Simulation summary

formula	space group	case	experimental value	functional	remark	result
GdLiO<sub>2</sub>	Pnma	-	-	HLE17	-	maximum local spin moment 6.642 μ_B
6R-TaS<sub>2</sub>	-	palladium on the tantalum site (PdTa) (site 1 of 2), 1 in every 8 substituted	-	mBEEF	doubtful: it includes the strain energy of another functional's geometry	ΔE<sub>sub</sub> 2.83 eV
SrBi2O6	P63/mcm	(10-11) surface, 6.6 Å film	-	r²SCAN	-	E<sub>vac</sub> − E<sub>VBM</sub> 7.05 eV
ordered Ga<sub>0.375</sub>Al<sub>0.625</sub>P	R3m	neutral gallium vacancy (VGa) (site 3 of 3), 48-atom supercell	-	rSCAN	doubtful: the moment doesn't fit the electron count, so bands are partly filled on this k-mesh	calculated maximum gap around the Fermi energy 1.142 eV; calculated highest occupied to lowest unoccupied eigenvalue gap 0.000 eV
Y2CuAl3	P63/mmc	(10-10) surface, 9.5 Å film	-	PBEsol	-	DOS within ~0.2 eV of E<sub>F</sub> 0.793 states/eV per atom
Ti<sub>3</sub>SiCN	P-3m1	neutral interstitial boron atom (B<sub>i</sub>), 48-atom supercell	-	PBEsol	-	DOS within ~0.4 eV of E<sub>F</sub> 0.366 states/eV per atom
AuTa<sub>5</sub>	Cmmm	(1 0 0) face, film thickness 6.9 Å	-	r2SCAN+SOC	-	DOS within ~0.2 eV of E<sub>F</sub> 1.016 states/eV per atom
SnIr<sub>2</sub>U<sub>2</sub>	P4/mbm	neutral uranium vacancy (VU), 30-atom supercell	-	r2SCAN-L	-	DOS within ~0.4 eV of E<sub>F</sub> 1.369 states/eV per atom; spin polarization near E<sub>F</sub> 46.98 %; total magnetization of the cell 17.27 μ_B; maximum local spin moment 1.797 μ_B
CsPbI2Br	Cmc21	-	-	PBEsol	-	formation energy from the elements -1.26 eV/atom
ZnNi<sub>2</sub>SrF<sub>8</sub>	Cmmm	(1 0 0) face, film thickness 10.2 Å	-	HSEsol	-	electron affinity (EA) 4.44 eV
Co<sub>9</sub>WTa<sub>2</sub>	-	(0001)-oriented film, around 12 Å thick, {111} surface in the parent cubic setting, substitutional Rh on the outermost Co sites	-	HSE06	-	workfunction 5.27 eV
Sn<sub>2</sub>MnTiSr<sub>6</sub>O<sub>14</sub>	Amm2	-	-	HSE06	-	hole effective mass (harmonic mean over directions) 1.438 mₑ; maximum local spin moment 2.746 μ_B
In<sub>3</sub>Hf<sub>5</sub>	P4/mmm	(1 1 0) face, film thickness 4.3 Å	-	r²SCAN	-	calculated electronic band gap 0.00 eV
CuPt<sub>3</sub>Mn	Cmcm	(1 1 0) face, film thickness 7.6 Å	-	PBEsol	not the ground state	magnetic moment per atom 0.86 μ_B/atom
Sc<sub>2</sub>SiS	-	(11-20)-oriented film, around 7 Å thick, {110} surface in the parent cubic setting, substitutional Ga on the outermost Sc sites	-	HSEsol+SOC	-	workfunction 4.47 eV
CuPt<sub>2</sub>Hf	Pmmn	(0 0 1) face, film thickness 9.6 Å	-	LDA	-	workfunction 5.04 eV
SnVO<sub>4</sub>	I4<sub>1</sub>md	(1 1 0) face, film thickness 13.9 Å	-	HSE03	-	magnetic moment per atom 0.17 μ_B/atom
InAlGaN<sub>3</sub>	Cc	-	-	PBEsol	-	photon energy at which the absorption coefficient reaches 10 μm⁻¹ 2.951 eV; reflectance at 589 nm 20.52 %; 589 nm refractive index 2.627; optical extinction coefficient at a wavelength of 589 nm 0.255; 193 nm refractive index 2.472; optical extinction coefficient at a wavelength of 193 nm 1.409
Pd<sub>9</sub>ZrHf<sub>2</sub>	P4/mmm	neutral zirconium antisite on the hafnium site (ZrHf), 24-atom supercell, elemental reference states	-	r²SCAN	-	defect formation energy 0.18 eV
ZrMoN2	P-6m2	F substituting for N (next to 3 Mo and 2 Zr), 1 in 16	-	PBEsol	-	ΔE<sub>sub</sub> -1.81 eV
YScS3	Cmcm	-	-	PET-OMat-S (machine-learned potential)	-	polycrystalline shear modulus in the Voigt-Reuss-Hill approximation 36.37 GPa; E<sub>VRH</sub> 94.94 GPa; highest zone-center phonon frequency of the computed cell 346.5 cm⁻¹; Poisson's ratio (Voigt–Reuss–Hill average) 0.305; longitudinal sound speed in the polycrystalline material 5.937 km s⁻¹; aggregate shear-wave velocity V<sub>S</sub> 3.144 km s⁻¹
trirutile V<sub>2</sub>WO<sub>6</sub>	-	(1 0 0) face, film thickness 4.6 Å	-	r²SCAN	-	E<sub>vac</sub> − E<sub>VBM</sub> 5.56 eV
L12 PtFe<sub>3</sub>	Pm-3m	-	saturation moment per atom = 2.15 μB	PBEsol	-	magnetic moment per atom 1.97 μ_B/atom
Bi<sub>3</sub>Sr<sub>2</sub>	C2/m	tin on the bismuth site (SnBi) (9-fold site), 1 in every 15 substituted	-	PBEsol	-	ΔE<sub>sub</sub> 0.29 eV